With PBE, we obtain for ZrCuPb in P63/mmc (under biaxial strain of +1.2% in the (0001) plane) an average volume per atom of 20 Å³/atom.
Calculations on InGa2AlO6 in R3 (+3% [0001] uniaxial strain, lateral dimensions fixed) with r²SCAN yield a harmonic mean of the directional hole effective masses of 1.579 m_0.
With LDA, we obtain for WMoS3Se in P3m1 (under biaxial strain of -1.6% in the (0001) plane) a calculated lowest direct band-gap energy E_dir of 1.435 eV.
With MACE-MPA-0 (machine-learned potential), we obtain for Fe2PtMn9 in P4/mmm a bulk modulus B of 126 GPa.
Calculations on wurtzite LiBr ([1-100] axis strained uniaxially by -1.5%) with PBEsol yield an a-axis length of 4.099 Å, a c-axis lattice parameter of 6.639 Å, a theoretical density of 2.954 g/cm³, a mean nearest-neighbour distance of 2.508 Å, a shortest Li–neighbor distance in the first coordination shell of 2.508 Å and a longest center-to-vertex distance in the Li coordination polyhedron of 2.519 Å. Experiment gives unstrained LiBr (cubic, Fm-3m) a density of 3.46 g/cm³ (298 K).
Calculations on CuPt-ordered Ga2AsSb in R3m with PET-OMat-S (machine-learned potential) yield an average volume per atom of 27 Å³/atom.
Calculations on SiC in R3m with rev-vdW-DF2 yield an average volume per atom of 15 Å³/atom. In experiments on SiC (P3m1), the volume is 10.33 Å³/atom (diffraction).
With PBEsol, we obtain for TiIr3O8 in Cmmm ([001] axis strained uniaxially by -1%) an average volume per atom of 11 Å³/atom.
Calculations on Hf2S in P63/mmc with PBE yield a lowest Γ-point phonon frequency excluding acoustic modes (imaginary reported as negative) of 76.59 cm-1.
With r²SCAN, we obtain for In2CuSn3 in P63/mmc an average volume per atom of 25 Å³/atom.
Calculations on SnHfO4 in P-421m (+3% uniaxial strain along [110]) with SevenNet-0 (machine-learned potential) yield an elastic strain energy of 10.47 meV atom⁻¹ and an applied uniaxial stress (σ > 0 for tension) of 8.612 GPa.
With PBEsol, we obtain for pyrite-type TiO2 in Pa-3 a bulk modulus B of 261 GPa. Experiment gives TiO2 (phase not stated) a bulk modulus of 214 GPa.
Calculations on InTe in I4/mcm (under biaxial strain of +2% in the (001) plane) with PBEsol yield an a-axis length of 8.499 Å, a c-axis lattice parameter of 6.977 Å, a theoretical density of 6.390 g/cm³, a mean nearest-neighbour distance of 2.994 Å, a shortest Te–neighbor distance in the first coordination shell of 2.829 Å and a longest center-to-vertex distance in the Te coordination polyhedron of 2.829 Å. When unstrained InTe (I4/mcm) is measured, the density is 6.29 g/cm³ (298 K). When unstrained InTe (TlSe type, tetragonal, I4/mcm) is measured, a = 8.437, c = 7.139 Å.
Calculations on 1T-HfSe2 in P-3m1 (+3% biaxial strain in the (0001) plane) with optB88-vdW (remark: without LO-TO splitting) yield a highest optical phonon frequency at Γ of 196 cm-1.
Calculations on Pr2CuS4 in I4/mmm with SevenNet-0 (machine-learned potential) yield a bulk modulus B of 92 GPa.
Calculations on fluorite-type SiO2 in Fm-3m with HSE06@PBE yield a calculated lowest direct band-gap energy E_dir of 3.569 eV. As measured, SiO2 (P42/mnm) has an optical gap of 8.75 eV (single crystal, 290 K, optical absorption threshold).
Calculations on TiMo in R-3m with MACE-MPA-0 (machine-learned potential) yield an average volume per atom of 16 Å³/atom.
Calculations on CLYC (Cs2LiYCl6) with PBEsol yield a calculated electronic band gap of 4.8 eV. Measurements on it find a band gap of 7.5 eV (estimate from optical spectroscopy).
With PBEsol, we obtain for W3GeSi5 in Cm (under biaxial strain of +3.6% in the (001) plane) a longest center-to-vertex distance in the Si coordination polyhedron of 2.761 Å and a strain perpendicular to the (001) plane of -1.690 %.
Calculations on Pb2ZrSnO6 in R3m with MACE-MPA-0 (machine-learned potential) yield an average volume per atom of 15 Å³/atom.
With PBE, we obtain for cubic diamond (C) (pressurized to 6 GPa) an average volume per atom of 6 Å³/atom. When C (Fd-3m) at ambient pressure is measured, the volume is 5.67 Å³/atom (313 K, diffraction).
Calculations on an ultrathin sheet of SbNbC2 (in-plane uniaxial ε = +2.4%, ⊥ shortest lattice translation, other dimensions kept constant) with PBE (remark: doubtful) yield a VBM depth below vacuum of 5.8 eV.
Calculations on HfTiN2 in P-6m2 with LDA (remark: doubtful) yield a Fermi velocity averaged over the Fermi surface of 4.206 10⁵ m/s.
Calculations on Cd2SeTe in P3m1 (under biaxial strain of +0.75% in the (0001) plane) with LDA yield a calculated electronic band gap of 0.0 eV.